First-principles data

formula, symmetry, case, functional, remark, result, experiment
orthorhombic GeS, Pnma, -, HSE06, -, calculated least direct gap 1.79 eV; calculated band gap with spin-orbit coupling 1.65 eV, "smallest direct gap = 1.59 eV (single crystal, 295 K, photoreflectance), band gap = 1.59 eV (single crystal, room-temperature absorption)"
Pb2MnO4, #135, compare: mixture, PBEsol, -, volume in PBEsol 15.13 Å³ per atom; formation energy in PBEsol -1.377 eV per atom; largest moment on an atom in PBEsol 2.36 μB, Pb2MnO4 (P-421c): volume = 14.98 Å³/atom (diffraction)
PdSb2(PO4)2(P2O7)2, #148, -, r²SCAN+rVV10, -, shear modulus 50 GPa; Young's modulus 118 GPa, -
Nb5Ru3, #229, -, r2SCAN, -, density 9.83 g/cm³; energy above competing phases 3 meV/atom; cohesive energy 6.66 eV/atom; states at Fermi level 0.70 per eV per atom, -
Os4ZnGa6Si, #3, -, r2SCAN, -, energy of formation -0.2 eV/atom, -
Y4ON (210) surface, #11, -, r2SCAN, -, work function 2.6 eV, -
CuInTeS, #24, -, HSE06, -, calculated least direct gap 0.81 eV; calculated band gap with spin-orbit coupling 0.68 eV, -
PdPtS4, P21/c, start: r²SCAN, GW (G0W0 from r²SCAN), -, calculated band gap 1.1 eV, -
Mg3Be4Te7, #5, -, r2SCAN, -, shear modulus 25 GPa; Young's modulus 64 GPa, -
ordered In0.5Ga0.25Al0.25N (11-23) surface, #160, -, r²SCAN+rVV10, may be polar, surface energy 2.1 J/m2, -
HfTi2Si6, #63, -, r2SCAN, -, net moment 0.0 μB/atom, -
Bi2CuO4 (copper bismuth oxide), #135, -, r2SCAN, -, density 7.71 g/cm³; energy above competing phases 112 meV/atom; cohesive energy 3.88 eV/atom, Bi2CuO4 (P4/ncc): density = 8.56 g/cm³
Zr5Pt2In4 (111) surface, #65, -, r2SCAN, -, surface energy 1.4 J/m2, -
Ca6Cu6BiSbP4, P-6, -, r²SCANh, -, energy of formation -0.9 eV/atom, -
TlAl7Cr7HfSb8O48, #5, -, r²SCAN+U, -, shear modulus 109 GPa; Young's modulus 283 GPa, -
Mg8AlSi7As16, #81, -, r2SCAN, -, density 3.56 g/cm³; energy above competing phases 33 meV/atom; cohesive energy 3.41 eV/atom; states at Fermi level 0.34 per eV per atom, -
LaTaO4 (lanthanum tantalate), #15, -, r2SCAN, -, calculated band gap 4.6 eV, -
Ca8Ni3Au5, #35, -, r2SCAN, -, bulk modulus 51 GPa, -
ScZr2C2N, #71, -, r2SCAN, -, density 5.83 g/cm³; energy above competing phases 91 meV/atom; cohesive energy 7.21 eV/atom; states at Fermi level 0.11 per eV per atom, -
Ti17Ru25Rh6Ge16, #217, -, r2SCAN, the magnetic order is undecided, largest atomic moment 0.11 μB; magnetisation 0.02 T; size of the spin polarisation at Fermi level 75 %; lead of parallel spins over the best other order 1 meV per magnetic atom, -
Ca5ZnO6, #12, -, HSE06, -, calculated band gap 5.2 eV, -
K14Ni8Sn9O32, P1, "neutral Sn vacancy, Sn-rich", r²SCAN+U, -, defect formation energy 1.5 eV, -
FeRh3Al4, #123, neutral vacancy on the Fe sublattice (V(Fe)), r2SCAN, -, change of the net moment by a vacancy -3.03 μB, -
Ag15CuTa15NbO48, #1, -, r²SCANh, -, density 9.07 g/cm³, -